Calculated properties

FeOCl, two-dimensional crystal; DFT (r2SCAN); ionization potential: 6.9 eV
In2GaAlO6 (R3, #146), P = 8 GPa; DFT (PBEsol); lattice constant a: 5.121 Å; lattice constant c: 13.82 Å; density: 6.703 g/cm³; mean distance to the nearest neighbour: 1.938 Å; shortest distance from In to its first shell of neighbours: 2.077 Å; longest distance from In to its first shell of neighbours: 2.268 Å
AuAg7InSn (Pm); MACE-MPA-0 (machine-learned potential); volume: 20 Å³ per atom
Zr2HfCN2 (P3m1, #156); PET-OMAD-S (machine-learned potential); shear modulus (Hill average): 147.8 GPa; Young's modulus (Hill average): 366.0 GPa; elastic constant C11: 422.7 GPa; elastic constant C12: 126.7 GPa; elastic constant C13: 153.9 GPa; elastic constant C33: 386.0 GPa
AlGa4P3As2 (R3m, #160); DFT (PBEsol); density: 4.306 g/cm³; mean distance to the nearest neighbour: 2.374 Å; lattice constant a: 3.911 Å; lattice constant c: 47.92 Å; mean distance from the Al site to its 4 nearest neighbours: 2.400 Å
WMo3S8 (P-6m2, #187), -1.5% uniaxial deformation along [11-20]; PBE+D3(BJ); mean transverse strain: 0.264 %
Bi2Sb2S3Te3 (Cm); PBE+D3(BJ) (remark: doubtful: the gap is so narrow that the bands may be crossed or inverted); calculated band gap: 0.1 eV
HfZr3O8 (I-42m, #121), +0.5% uniaxial deformation along [110]; PET-OMat-S (machine-learned potential); volume: 11 Å³ per atom
Ca4Mn6O13 (Fmm2, #42); PBE+U; largest spin moment on one atom: 3.690 μB
LaOBiS2 (P4/nmm), -0.75% uniaxial strain along [110]; HSE06@PBE; calculated band gap: 1.3 eV [experiment: unstrained LaOBiS2 (tetragonal layered, CeOBiS2 type, P4/nmm): band gap = 1.0 eV (powder, diffuse reflectance)]
FeS2 (Pnnm), on the lattice of FeSe2; DFT (r2SCAN); mean distance from the S site to its 4 nearest neighbours: 2.384 Å
Y2TaNbO8 (C2, #5), (100) in-plane biaxial strain of -0.75%; DFT-LDA; hole mass (harmonic mean over directions): 1.868 m_e
GeSiO4 (P21, #4), ε_biax = +1.6% in the (001) plane, all other strains zero; DFT (PBEsol); energy relative to the unstrained cell: 0.506 meV/atom; mean in-plane stress, positive in tension: 0.716 GPa
Ga3Al5As8 (P3m1, #156), (11-20) in-plane biaxial strain of -1.2%; PET-MAD-S 1.6 (machine-learned potential); volume: 23 Å³ per atom
Ni4GeSi3 (Pm, #6); DFT-LDA; density of states within about 0.2 eV of the Fermi level: 0.275 states/eV per atom
W5Mo2N7 (P-6m2, #187), +2% strain along the [0001] axis, no transverse cell relaxation; DFT (PBEsol); density of states within about 0.4 eV of the Fermi level: 0.536 states/eV per atom; energy relative to the unstrained cell: 8.518 meV/atom; uniaxial stress, positive in tension: 13.37 GPa
MgCd2ZnTe4 (Cm, #8), (001) in-plane biaxial strain of -1%; PBE0@PBE; calculated smallest direct gap: 2.450 eV
Mn2FeCo (Pmm2, #25), +1% uniaxial deformation along [001]; DFT (r2SCAN) (remark: doubtful); calculated band gap: 0.0 eV
Ba2ZrSnO6 (P4/mmm, #123); DFT (PBE); volume: 15 Å³ per atom
AgLiTa2S6 (Cmmm, #65); MACE-MPA-0 (machine-learned potential); lowest optical phonon at the zone centre (negative if imaginary): -169.0 cm⁻¹
InGaAl3P5 (Imm2), +2.4% biaxial strain in the (010) plane; DFT (PBEsol); hole mass (harmonic mean over directions): 0.297 m_e; energy relative to the unstrained cell: 12.27 meV/atom; mean in-plane stress, positive in tension: 3.810 GPa
In2Ga2AlN5 (C2221); GFN1-xTB (tight binding); longitudinal speed of sound in a polycrystal: 5.153 km/s; transverse speed of sound in a polycrystal: 2.727 km/s; elastic Debye temperature: 373.4 K
4H-SiC, (0001) in-plane biaxial strain of -4.5%; DFT (PBEsol); static permittivity: 10 [experiment: unstrained SiC (4H, P63mc): static permittivity = 9.7 (300 K)]
Sn3TiS4Se4 (P3m1, #156); DFT (PBE) (remark: doubtful: the gap is so narrow that the bands may be inverted); hole mass (harmonic mean over directions): 0.189 m_e
Pd2NiB3 (Cmcm); DFT (PBE); density of states within about 0.4 eV of the Fermi level: 0.323 states/eV per atom
K2CdSiSe4 (I-4, #82); DFT (PBE); lattice constant a: 7.540 Å; lattice constant c: 8.773 Å; density: 3.559 g/cm³; mean distance to the nearest neighbour: 2.624 Å; shortest distance from Se to its first shell of neighbours: 2.304 Å; longest distance from Se to its first shell of neighbours: 2.304 Å
Na4PtO4 (I4/m); SevenNet-0 (machine-learned potential); elastic constant C44: 15.13 GPa
ScInSi2O7 (C2, #5), ε_biax = +2% in the (010) plane, all other strains zero; DFT (PBE) (remark: doubtful); hole mass (harmonic mean over directions): 2.453 m_e
Sn5GeC4 (Imm2, #44); PET-MAD-S 1.6 (machine-learned potential); volume: 18 Å³ per atom
PtAu (P-6m2, #187); DFT (PBEsol); density of states within about 0.2 eV of the Fermi level: 0.506 states/eV per atom; mean Fermi velocity: 7.237 10⁵ m/s; shear modulus (Hill average): 56.94 GPa; Young's modulus (Hill average): 157.6 GPa; energy relative to the CuPt type structure: 21.09 meV/atom; Poisson's ratio (Hill average): 0.384
PdCuIn (P3m1, #156); DFT (r2SCAN); density of states within about 0.2 eV of the Fermi level: 0.343 states/eV per atom; mean Fermi velocity: 8.861 10⁵ m/s
Cd4HfSnO8 (P2/m, #10), (010) in-plane biaxial strain of -0.5%; DFT (PBE) (remark: doubtful); hole mass (harmonic mean over directions): 1.581 m_e